Simulation summary

crystal	symmetry	system	functional	remark	result	experimental value
Ta$_2$V$_3$CN$_4$	Amm2	-	r2SCAN	-	density of states within about 0.2 eV of the Fermi level 0.393 states/eV per atom	-
CoCuGeSi	Pmc2$_1$	ε_[010] = -2.4%, uniaxial	PBEsol	-	density of states within about 0.2 eV of the Fermi level 0.298 states/eV per atom; energy relative to the unstrained cell 3.332 meV/atom; uniaxial stress, positive in tension -3.157 GPa	-
TiIrO$_4$	Cmmm	under uniaxial strain of +2% in the [001] direction, other dimensions fixed	PBEsol	-	lowest optical phonon at the zone centre (negative if imaginary) -135.6 cm⁻¹	-
Ga$_3$P$_2$As	P3m1	-	GLLB-SC	doubtful	mean electron mass 0.20 m_e	-
MnCdSeTe	P3m1	-	PET-OMat-S (machine-learned potential)	-	energy of formation -0.28 eV/atom	-
rock-salt germanium selenide	Fm-3m	-	r²SCAN+rVV10	-	longitudinal speed of sound in a polycrystal 4.780 km/s; transverse speed of sound in a polycrystal 2.922 km/s; elastic Debye temperature 343.2 K	-
InGaSbAs	R3m	-	PET-OMat-S (machine-learned potential)	-	volume 30.2 Å³/atom	-
W$_3$MoSSe$_7$	P3m1	biaxially strained by -1% in the (0001) plane	rev-vdW-DF2	-	computed smallest direct gap 1.304 eV	-
CaCu$_2$O$_2$	I4$_1$/amd	+0.75% [110]/[001] shear strain	PBE+D3	-	energy relative to the unstrained cell 0.084 meV/atom; shear stress 0.236 GPa	-
InGaAlN3	P3m1	-1.2% uniaxial strain along [0001]	PBEsol	-	lattice constant a 3.268 Å; lattice constant c 7.985 Å; density 5.702 g/cm³; mean distance to the nearest neighbour 1.941 Å; shortest distance from Ga to its first shell of neighbours 1.941 Å; longest distance from Ga to its first shell of neighbours 1.984 Å	-
NaLaZr$_2$O$_6$	I-42m	-	PBEsol	doubtful: it includes the strain energy of another functional's geometry	energy relative to the Imm2 structure 14.44 meV/atom	-
MgPdF$_4$	Cmmm	-	PBE	-	density of states within about 0.2 eV of the Fermi level 0.910 states/eV per atom	-
wurtzite MgO	P63mc	-	revPBE	-	energy relative to the rocksalt structure 48.80 meV/atom	-
Pb$_2$ZrTiO$_6$ (PZT 50/50)	Amm2	biaxially strained by -1.5% in the (001) plane	MACE-MPA-0 (machine-learned potential)	-	energy relative to the unstrained cell 2.121 meV/atom; mean in-plane stress, positive in tension -1.413 GPa	-
gamma-TiCu	-	-	r2SCAN	doubtful: it includes the strain energy of another functional's geometry	energy of formation -0.15 eV/atom	formation enthalpy = -22.2 kJ/mol, or -0.115 eV/atom (powder, calorimetry)
WMoSe$_2$Te$_2$	P3m1	under uniaxial strain of -2.4% in the [1-100] direction, other dimensions fixed	GW (G0W0 from PBE)	doubtful	computed band gap 0.84 eV	-
Dy$_2$FeAl	P6$_3$cm	-	PBE	-	energy of formation -0.17 eV/atom	-
MgTaO$_3$	Pm-3m	-	PBEsol	-	volume 12.5 Å³/atom	-
Zn$_7$S$_4$Se$_3$	R3m	under biaxial strain of +1.6% in the (0001) plane, other dimensions fixed	PBEsol	-	hole mass (harmonic mean over directions) 0.349 m_e; energy relative to the unstrained cell 4.982 meV/atom; mean in-plane stress, positive in tension 2.574 GPa	-
ScVMo$_2$	P2/m	-	PBEsol	-	bulk modulus 174 GPa	-
Ba$_2$ZrSnSe$_6$	P4/mmm	-	RPBE	doubtful: it includes the strain energy of another functional's geometry	energy of formation -1.12 eV/atom	-
In$_2$Ga$_2$SeTe$_3$	Fmm2	-	PBE	-	longest distance from Se to its first shell of neighbours 2.466 Å	-
ordered Si$_{0.125}$Ge$_{0.875}$	P-43m	-	GFN1-xTB (tight binding)	-	lowest optical phonon at the zone centre (negative if imaginary) 59.30 cm⁻¹	-
TaCoB$_2$	Pnma	-	PBE	-	volume 9.6 Å³/atom	-
orthorhombic silicon diselenide	Ibam	-	RPBE	-	computed smallest direct gap 1.851 eV	-
CdSnSeTe	Pmm2	-	rSCAN	-	computed band gap 0.00 eV	-
TlAl2CAs	P4mm	+3% biaxial strain in the (001) plane	PBEsol	-	energy relative to the unstrained cell 13.34 meV/atom; mean in-plane stress, positive in tension 3.483 GPa	-
GeSi$_2$O$_6$	C222	-	PW91	doubtful	hole mass (harmonic mean over directions) 2.901 m_e	-
GaIn$_2$N$_3$	P3m1	-	MACE-MPA-0 (machine-learned potential)	-	volume 14.7 Å³/atom	-
MgS	P63mc	at 1.5 GPa	HSE06@PBE	-	computed band gap 4.62 eV	-
orthorhombic Ca2Si	Pnma	+5.4% shear strain between [100] and [010]	PET-OMAD-S (machine-learned potential)	without LO-TO splitting	top optical phonon 267 cm-1	-
Li2CuClBr2	P3m1	-	LDA	doubtful: it includes the strain energy of another functional's geometry	energy of formation -1.34 eV/atom	-